DFT results

Compound, Space group, System, Functional, Remark, Highest optical phonon frequency at Γ [1/cm], observed
B2 nickel monoaluminide, Pm-3m, -, PW91, without LO-TO splitting, 286, -
LuN (lutetium nitride), Fm-3m, -, PET-OMAD-S (machine-learned potential), without LO-TO splitting, 335, "LuN (Fm-3m): highest zone-centre phonon = 273 cm⁻¹ (film, far-infrared FTIR)"
1T-HfSe2, P-3m1, at 2 GPa, PBE+D3(BJ), without LO-TO splitting, 227, -
BaSrF4, P4/nmm, -, vdW-DF-cx, without LO-TO splitting, 358, -
Sc2Ga2SiO8, C2/m, -, MACE-MPA-0 (machine-learned potential), without LO-TO splitting, 815, -
KLiBi2O6, R3m, -, SevenNet-0 (machine-learned potential), without LO-TO splitting, 559, -
Hf4Cr2CN, P-3m1, -, PET-OMat-S (machine-learned potential), without LO-TO splitting, 547, -
HfTaSi2, Pmmm, -, PET-OMat-S (machine-learned potential), without LO-TO splitting, 370, -
BaAg2Se2, I4/mmm, "+2% biaxial strain in the (001) plane, other dimensions held", SevenNet-0 (machine-learned potential), without LO-TO splitting, 136, -
CuAu-I ordered InGaAs2, -, +1.5% biaxial strain in the (001) plane, PBE, without LO-TO splitting, 217, -
zinc-blende indium phosphide, F-43m, -1.2% biaxial strain in the (001) plane, PBEsol, without LO-TO splitting, 303, "unstrained InP (zinc blende (B3), F-43m): highest zone-centre phonon = 306.9 cm⁻¹ (confocal micro-Raman)"
K2SbNbO6, Pmm2, -, PBEsol, without LO-TO splitting, 794, -
Fe2CoIn, P4/mmm, -, PBE, without LO-TO splitting, 250, -
TiNiAl2, Fm-3m, -, r²SCAN, doubtful; without LO-TO splitting, 359, -
Be (beryllium), P63/mmc, "+1.6% biaxial strain in the (0001) plane, other dimensions held", optB86b-vdW, without LO-TO splitting, 673, -
Be3CdS2Se2, R3m, -, PET-OMat-S (machine-learned potential), without LO-TO splitting, 602, -